DFT results

formula  space group  system  theory  remark  result  expt.
2H-BaMnO3  P6_3/mmc, No. 194  -  SevenNet-0 (machine-learned potential)  not the ground state  cell volume per atom 14.4 Å³/atom  volume 13.54 Å³/atom (diffraction)
Hf3ZrTa2N6  C2  -  PET-OMAD-S (machine-learned potential)  -  K_0 265 GPa  -
cubic O3Sc2  -  under +2.25% shear between [001] and [110]  GGA-PBE  -  mean nearest-neighbour distance 2.096 angstrom; minimum first-shell distance around Sc 2.077 angstrom; d_max from Sc to its first coordination shell 2.192 angstrom  -
Ga6TeSe2S3  -  sheet, -0.8% uniaxial strain along a shortest lattice vector  r²SCAN  -  reciprocal of the direction-averaged inverse hole effective mass 0.311 mₑ; strain energy 0.504 meV/atom; uniaxial membrane stress (negative in compression) -0.604 N/m  -